{"formula": "cubic Cu₃SbSe₄", "sg": "P4̄3m, No. 215", "lab value": "Cu3SbSe4 (I-42m): thermal conductivity = 3.11 W/(m K) (polycrystal, 300 K, laser flash)", "xc": "PET-OMat-S (machine-learned potential)", "remark": "metallic, and in good metals electrons carry most of the heat; the lattice part leaves out scattering by electrons, so may be too high", "lattice thermal conductivity at 300 K, averaged over x, y and z [W/mK]": 3.661, "average lattice thermal conductivity of the isotopically pure crystal at 300 K [W/mK]": 3.686}
{"formula": "rhombohedral HgZnS₂", "sg": "R3m, No. 160", "xc": "PET-OMAD-S (machine-learned potential)", "lattice thermal conductivity at 300 K, averaged over x, y and z [W/mK]": 2.235, "lattice thermal conductivity perpendicular to the c axis at 300 K [W/mK]": 2.476, "c-axis phonon thermal conductivity κph at T = 300 K [W/mK]": 1.754, "average lattice thermal conductivity of the isotopically pure crystal at 300 K [W/mK]": 2.273}
{"formula": "trigonal SnSi₃", "sg": "P3̄m1, No. 164", "xc": "PET-OMat-S (machine-learned potential)", "lattice thermal conductivity at 300 K, averaged over x, y and z [W/mK]": 39.21, "lattice thermal conductivity perpendicular to the c axis at 300 K [W/mK]": 44.45, "c-axis phonon thermal conductivity κph at T = 300 K [W/mK]": 28.75, "average lattice thermal conductivity of the isotopically pure crystal at 300 K [W/mK]": 42.98}
{"formula": "rock-salt MgSe", "sg": "Fm-3m", "case": "-1.5% uniaxial strain along [111]", "xc": "DFT-PBEsol", "lattice thermal conductivity at 300 K, averaged over x, y and z [W/mK]": 11.62, "lattice thermal conductivity perpendicular to the c axis at 300 K [W/mK]": 11.39, "c-axis phonon thermal conductivity κph at T = 300 K [W/mK]": 12.08, "average lattice thermal conductivity of the isotopically pure crystal at 300 K [W/mK]": 11.98}
{"formula": "tetragonal zinc silicon nitride", "sg": "I4̄2d, No. 122", "case": "+1.2% (001) biaxial strain", "xc": "DFT-r2SCAN", "lattice thermal conductivity at 300 K, averaged over x, y and z [W/mK]": 45.49, "lattice thermal conductivity perpendicular to the c axis at 300 K [W/mK]": 44.31, "c-axis phonon thermal conductivity κph at T = 300 K [W/mK]": 47.84, "average lattice thermal conductivity of the isotopically pure crystal at 300 K [W/mK]": 47.48}
{"formula": "Cd3HgTe4", "sg": "P-43m", "xc": "DFT-PBEsol", "lattice thermal conductivity at 300 K, averaged over x, y and z [W/mK]": 2.366, "average lattice thermal conductivity of the isotopically pure crystal at 300 K [W/mK]": 2.379}
{"formula": "tetragonal SrBrCl", "sg": "P4/nmm, No. 129", "case": "superlattice, 1/1 stacking", "xc": "DFT-PBEsol", "lattice thermal conductivity at 300 K, averaged over x, y and z [W/mK]": 1.575, "lattice thermal conductivity perpendicular to the c axis at 300 K [W/mK]": 1.647, "c-axis phonon thermal conductivity κph at T = 300 K [W/mK]": 1.430, "average lattice thermal conductivity of the isotopically pure crystal at 300 K [W/mK]": 1.579}
{"formula": "Ag2InGaO4", "sg": "R-3m", "case": "2 + 2 superlattice", "xc": "DFT-r2SCAN", "lattice thermal conductivity at 300 K, averaged over x, y and z [W/mK]": 11.80, "lattice thermal conductivity perpendicular to the c axis at 300 K [W/mK]": 10.66, "c-axis phonon thermal conductivity κph at T = 300 K [W/mK]": 14.09, "average lattice thermal conductivity of the isotopically pure crystal at 300 K [W/mK]": 11.88}
{"formula": "AlN", "sg": "F-43m", "case": "at 6 GPa", "lab value": "AlN (2H, P63mc) at ambient pressure: thermal conductivity = 2.85 W/(cm K)", "xc": "PET-MAD-S 1.6 (machine-learned potential)", "lattice thermal conductivity at 300 K, averaged over x, y and z [W/mK]": 346.2, "average lattice thermal conductivity of the isotopically pure crystal at 300 K [W/mK]": 346.8}
{"formula": "Al2SbAs", "sg": "P-4m2", "xc": "PET-OMat-S+D3(BJ) (machine-learned potential)", "lattice thermal conductivity at 300 K, averaged over x, y and z [W/mK]": 38.34, "lattice thermal conductivity perpendicular to the c axis at 300 K [W/mK]": 40.01, "c-axis phonon thermal conductivity κph at T = 300 K [W/mK]": 35.01, "average lattice thermal conductivity of the isotopically pure crystal at 300 K [W/mK]": 38.92}
{"formula": "tetragonal Li₂ScAlO₄", "sg": "I4̄2m, No. 121", "xc": "DFT-r2SCAN", "lattice thermal conductivity at 300 K, averaged over x, y and z [W/mK]": 15.78, "lattice thermal conductivity perpendicular to the c axis at 300 K [W/mK]": 17.65, "c-axis phonon thermal conductivity κph at T = 300 K [W/mK]": 12.03, "average lattice thermal conductivity of the isotopically pure crystal at 300 K [W/mK]": 15.85}
{"formula": "cubic lithium tungsten oxide", "sg": "Fd3̄m, No. 227", "xc": "DFT-r2SCAN", "lattice thermal conductivity at 300 K, averaged over x, y and z [W/mK]": 1.916, "average lattice thermal conductivity of the isotopically pure crystal at 300 K [W/mK]": 1.933}